Q: What does PBEsol give for Ce2AgAuSi2 [P3m1, no. 156] (uniaxial ε_[1-100] = -4.5%, ε_⊥ = 0) (remark: doubtful)?
A: The ΔE vs. the undeformed cell is 27.89 meV per atom.

Q: What does rMS-RPBEl give for Ir7Zn [Fm-3m, no. 225] (remark: doubtful)?
A: The density of states within about 0.2 eV of the Fermi energy is 0.743 states/eV per atom.

Task: estimate the r2SCAN result for HfZrSiO6 [I4mm].
Answer: conduction-band effective mass 0.30 m₀

Q: What does rev-vdW-DF2 give for ordered Hf0.5Ti0.5S1.5Se0.5 [Pm, no. 6] (lattice parameters set to HfZrS3Se values) (remark: doubtful: the gap is so narrow that the bands may be inverted)?
A: The directional harmonic mean hole mass ⟨1/m_h*⟩⁻¹ is 0.668 m₀.

Task: estimate the PBEsol result for Li3AsO4 [P-43n].
Answer: directional harmonic mean hole mass ⟨1/m_h*⟩⁻¹ 1.729 m₀ and median photon energy hν for optical transitions 9.618 eV

Q: What does HISS+SOC give for Cu2AuTe6 [P-31m] (on the lattice of Pd2AuTe6)?
A: The density of states within about 0.2 eV of the Fermi energy is 0.430 states/eV per atom.

Q: What does HSE06+D3 give for CIN [Pmmn]?
A: The a is 4.519 Å, the lattice parameter b is 6.546 Å, the cell length c is 5.877 Å, the volumetric mass density is 2.921 g/cm3 and the mean distance to the closest neighbouring atom is 1.438 Å.

Q: What does r2SCAN+D3(BJ) give for Pt3Se4Te2 [Cm, no. 8]?
A: The shortest Pt–neighbor distance in the first coordination shell is 2.507 Å and the d_max from Pt to its first coordination shell is 2.647 Å.

Task: estimate the TM result for PdS5 [C2/m].
Answer: directional harmonic mean hole mass ⟨1/m_h*⟩⁻¹ 0.258 m₀

Task: estimate the WC result for CaCrRh2 [P4/mmm, no. 123] (at 12 GPa).
Answer: density of states within about 0.2 eV of the Fermi energy 0.770 states/eV per atom, average electron speed at the Fermi level 3.348 10⁵ m/s, spin polarization near the Fermi level 21.25 % and largest on-site spin moment 1.592 μ_B

Q: What does HSE06 give for Rb3SbO4 [Imm2, no. 44]?
A: The conduction-band effective mass is 0.46 m₀.

Task: estimate the r2SCAN result for chalcopyrite CdSiAs2 [I-42d].
Answer: volume per atom 24.0 Å^3/atom

Q: What does r2SCAN+rVV10 give for SnZnTe2 [P63mc, no. 186]?
A: The volumetric mass density is 5.502 g/cm3, the mean distance to the closest neighbouring atom is 2.702 Å, the a is 4.254 Å, the cell length c is 16.92 Å and the average Te-site bond length (3 nearest neighbors) is 2.751 Å.

Q: What does PET-MAD-S 1.6 (machine-learned potential) give for Ir6CdAl5 [Cmmm, no. 65]?
A: The minimum optical phonon frequency ω_min at the Γ point (imaginary modes negative) is 84.90 cm⁻¹.

Task: estimate the r2SCAN result for NbRhAu [I4mm].
Answer: volume per atom 16.4 Å^3/atom

Q: What does PET-MAD-S 1.6 (machine-learned potential) give for K2TiPoO6 [Fm-3m, no. 225]?
A: The volume per atom is 12.9 Å^3/atom.

Q: What does r2SCAN give for In8N7Sb [P-4m2, no. 115]?
A: The Voigt–Reuss–Hill shear modulus is 44.35 GPa, the polycrystalline Young's modulus (Hill) is 117.8 GPa, the second-order elastic constant C11 is 185.2 GPa, the second-order elastic constant C12 is 63.47 GPa, the second-order elastic constant C13 is 96.59 GPa and the second-order elastic constant C33 is 144.8 GPa.

Task: estimate the PET-OMat-S (machine-learned potential) result for TiAgCuAl [F-43m, no. 216].
Answer: formation energy from the elements -0.16 eV per atom

Q: What does HSE06+D3 give for ordered Mo0.5W0.5S1.75Te0.25 [P3m1, no. 156] ([11-20] axis strained uniaxially by -0.8%)?
A: The volume per atom is 18.5 Å^3/atom.

Q: What does non-SCC DFTB+LJ (tight binding) give for C18H12N4 [P-1, no. 2] (remark: doubtful)?
A: The directional harmonic mean hole mass ⟨1/m_h*⟩⁻¹ is 4.689 m₀.

Q: What does DD-RSH-CAM give for Cd2BiPO6 [Cmc21, no. 36]?
A: The theoretical bandgap is 4.83 eV.

Q: What does r2SCAN give for Ca3N2 (calcium nitride) [P63/mmc, no. 194]?
A: The directional harmonic mean hole mass ⟨1/m_h*⟩⁻¹ is 1.693 m₀ and the median photon energy hν for optical transitions is 4.744 eV.

Q: What does PBEsol give for MnFeCo20Pd2 [Amm2, no. 38]?
A: The volume per atom is 10.9 Å^3/atom.

Task: estimate the HSE06 result for AgYS2O8 [C2/m, no. 12].
Answer: theoretical E_g^dir 5.717 eV and median photon energy hν for optical transitions 13.45 eV

Task: estimate the PBEsol result for MoGaO2 [R-3m, no. 166].
Answer: formation energy from the elements -1.45 eV per atom

Q: What does rev-vdW-DF2 give for PdSBr [C2/m, no. 12]?
A: The formation energy from the elements is -0.46 eV per atom.

Task: estimate the HSE06 result for Ca7Bi3O2 [I4/mmm, no. 139] (+1.6% isotropic strain within the (001) plane).
Answer: density of states within about 0.4 eV of the Fermi energy 0.342 states/eV per atom, ΔE vs. the undeformed cell 2.980 meV per atom and average of the two in-plane principal stresses (tension taken as positive) 1.042 GPa

Task: estimate the PET-OMat-S (machine-learned potential) result for Co2Pt2PdNi [P4mm, no. 99].
Answer: formation energy from the elements -0.05 eV per atom

Q: What does HSE06 give for Y2Sc2BiTe3 [Cmmm]?
A: The density of states within about 0.2 eV of the Fermi energy is 0.489 states/eV per atom.

Q: What does PET-OMat-S (machine-learned potential) give for Cu2Ni3Sn2 [C2/m, no. 12] (-1.5% isotropic strain within the (001) plane)?
A: The ΔE vs. the undeformed cell is 3.005 meV per atom and the average of the two in-plane principal stresses (tension taken as positive) is -2.011 GPa.

Task: estimate the rVV10 result for C8H8O2Se2 [P-1] (remark: doubtful).
Answer: directional harmonic mean hole mass ⟨1/m_h*⟩⁻¹ 3.300 m₀

Q: What does HSE06 give for GdBi2O4Cl [P4/mmm, no. 123] (-3% isotropic strain within the (001) plane)?
A: The theoretical bandgap is 2.73 eV.
When unstrained GdBi2O4Cl (P4/mmm) is measured, the band gap is 2.34 eV (powder, diffuse reflectance).